Calculated properties

With HSE06 hybrid DFT, we obtain for ZnAl₂Te₂Se₂ (space group C2) a calculated minimum direct band gap of 2.34 eV and a calculated band gap including spin-orbit coupling of 2.20 eV.

With HSE06 hybrid DFT, we obtain for ordered Mg₀.₇₅Zn₀.₂₅Se (space group P4̄3m) a calculated minimum direct band gap of 3.25 eV and a calculated band gap including spin-orbit coupling of 3.11 eV.

With HSE06 hybrid DFT, we obtain for PrHfO3F (space group Fd-3m) (remark: 4f levels left out) a calculated minimum direct band gap of 5.57 eV.

Calculations on AlRhF6 (space group R-3) with HSE06 hybrid DFT yield a calculated minimum direct band gap of 4.38 eV.

With HSE06 hybrid DFT, we obtain for Li₂In₂GeSe₆ (space group Cc) a calculated minimum direct band gap of 2.14 eV and a calculated band gap including spin-orbit coupling of 2.06 eV. In experiments on it, the band gap is 2.3 eV (powder) and the band gap is 2.3 eV.

With HSE06 hybrid DFT, we obtain for CaSi₂O₅ (space group Pnma) a calculated minimum direct band gap of 6.65 eV.

Calculations on Zn₃Te₂Se (space group I4̄m2) with HSE06 hybrid DFT yield a calculated minimum direct band gap of 1.98 eV, a calculated band gap including spin-orbit coupling of 1.70 eV, a calculated density of 5.44 g/cm3 and an energy above the lowest-energy combination of other phases of 20 meV per atom.

Calculations on Na2GeO3 (space group Cmc21) with HSE06 hybrid DFT yield a calculated minimum direct band gap of 5.14 eV.

Calculations on tetragonal SrMoO₄ with HSE06 hybrid DFT yield a calculated minimum direct band gap of 5.25 eV.

With HSE06 hybrid DFT, we obtain for PbTi₂O₆ (space group Pbcn) a calculated minimum direct band gap of 3.44 eV and a calculated band gap including spin-orbit coupling of 3.37 eV.

With r2SCAN+rVV10, we obtain for InAl₂Sb₃ (space group Cmc2₁) a calculated minimum direct band gap of 1.09 eV.

With r2SCAN+rVV10, we obtain for Cs₂Te (space group Pnma) a calculated minimum direct band gap of 2.36 eV. As measured, it has a band gap of 3.3 eV.

With HSE06 hybrid DFT, we obtain for NaBa2OsO6 (space group Fm-3m) a calculated minimum direct band gap of 1.18 eV.

With HSE06+D3, we obtain for Be2GeSiP4 (space group I-42m) a calculated minimum direct band gap of 1.82 eV, a calculated band gap including spin-orbit coupling of 1.15 eV, a calculated density of 3.08 g/cm3 and an energy above the lowest-energy combination of other phases of 3 meV per atom.

Calculations on LaAsO₄ (space group I4₁/amd) with HSE06 hybrid DFT yield a calculated minimum direct band gap of 6.13 eV.

With HSE06 hybrid DFT, we obtain for Na₁₇Li₃H₂(CH₃)₂(CN₂)₈ (space group P1) a calculated minimum direct band gap of 5.02 eV.